First-principles data

With DFT-PBE, we obtain for a two-dimensional structure of SnPS3 a conduction band minimum below the vacuum level of 4.22 eV. With DFT-PBE, we obtain for FeCoSi4 (R-3m) ((0001)-plane biaxial strain: -1.2%) (remark: doubtful) an energy relative to the unstrained structure of 2.835 meV/atom. With PET-OMat-S (machine-learned potential), we obtain for TlRbH2 (P4/mmm) a lowest zone-centre optic mode frequency (negative when imaginary) of -169.4 1/cm. Calculations on ThNi2P2 (P4/nmm) with SevenNet-l3i5 (machine-learned potential) yield a lowest zone-centre optic mode frequency (negative when imaginary) of 67.41 1/cm. With DFT (r2SCAN), we obtain for Pb3Si (P-6m2) an E_form of 0.37 eV atom⁻¹. Calculations on MnFe2Ni9 (P4/mmm) with DFT-PBEsol yield a near-Fermi-level density of states (DOS, window half-width ≈ 0.4 eV) of 0.805 states/eV per atom, a spin polarization near EF of -35.30 % and a maximum site-projected spin moment of 3.123 μB. Calculations on 4H-SiC (P63mc) (started as P63mc) with WC yield a second-order elastic constant C33 of 544.5 GPa and a second-order elastic constant C44 of 160.1 GPa. Experimentally, SiC (P63mc) has a C33 of 565 GPa (hexagonal (4H, 6H), single crystal, one value given for both 4H and 6H) and a C44 of 163 GPa (4H, 300 K). With DFT-PBEsol, we obtain for VCoSi2 (P4/mmm) a cell volume per atom of 11.4 A^3/atom. With vdW-DF, we obtain for ScNbSe4 (P-6m2) a near-Fermi-level density of states (DOS, window half-width ≈ 0.2 eV) of 1.227 states/eV per atom. Calculations on Ag2InAlO4 (P-1) (C2/m ordered phase) with HSEsol yield a calculated energy gap of 2.07 eV. Calculations on Fe3NiAs4 (Pm) (at the lattice parameters of Fe3NiP4) with rSCAN yield a near-Fermi-level density of states (DOS, window half-width ≈ 0.2 eV) of 0.294 states/eV per atom. With DFT-PBE, we obtain for GaAlO3 (Cm) ((100)-plane biaxial strain: +2%, cell clamped out of plane) a calculated minimum vertical band gap of 2.793 eV. Experimentally, GaAlO3 (alloy, R-3c) has a band gap of 6.45 eV (film, XPS energy-loss onset). Calculations on MoSeS (P-3m1) ((0001)-plane biaxial strain: +3.6%, cell clamped out of plane) with PBE+D3(BJ) yield a lowest zone-centre optic mode frequency (negative when imaginary) of 27.02 1/cm. With DFT (r2SCAN), we obtain for a two-dimensional structure of Ga4Se3Te3 (remark: doubtful) an ionisation energy of 5.12 eV. With DFT-PBEsol, we obtain for HfTa3NbC5 (I4mm) ((100)-plane biaxial strain: +0.75%) a near-Fermi-level density of states (DOS, window half-width ≈ 0.2 eV) of 0.310 states/eV per atom, an energy relative to the unstrained structure of 2.583 meV/atom and a ⟨σ∥⟩ (tension positive) of 4.904 GPa. Calculations on Eu3GeSi (Cmmm) with PBE+U yield a maximum site-projected spin moment of 6.840 μB. Calculations on B1 AlAs with GFN1-xTB (tight binding) yield a cell volume per atom of 16.6 A^3/atom. Experiment gives AlAs (F-43m) a volume of 22.67 Å³/atom (diffraction). Calculations on MgZnO2 (P-4m2) with DFT-PBEsol yield a polycrystalline shear modulus in the Voigt-Reuss-Hill approximation of 42.38 GPa, an E_VRH of 114.9 GPa, a second-order elastic constant C11 of 214.3 GPa, a second-order elastic constant C12 of 71.35 GPa and a second-order elastic constant C13 of 119.4 GPa. Calculations on MnSbO3 (R3m) with DFT-PBEsol yield a near-Fermi-level density of states (DOS, window half-width ≈ 0.2 eV) of 0.141 states/eV per atom, a spin polarization near EF of 99.87 % and a maximum site-projected spin moment of 3.650 μB. Calculations on HfMo2VO8 (P-4m2) with DFT-PBEsol yield a magnetic moment per atom of 0.09 Bohr magnetons per atom. With DFT-PBEsol, we obtain for KCaZrBiO6 (F-43m) an electron effective mass of 0.34 m₀. With RPBE, we obtain for Co3Cu3Sn2 (R3m) (remark: doubtful: it includes the strain energy of another functional's geometry) an E_form of 0.36 eV atom⁻¹. Calculations on PtTe2 (P-3m1) with DFT (LDA) yield a cell volume per atom of 23.5 A^3/atom. Experimentally, PtTe2 (P-3m1) has a volume of 24.43 Å³/atom (diffraction). Calculations on TiMoCu2 (P4mm) with EAM (force field) (remark: doubtful: it relaxed to a cell whose proportions differ from the given one's by over 8%; without LO-TO splitting) yield a highest optical phonon frequency at Γ of 245 1/cm.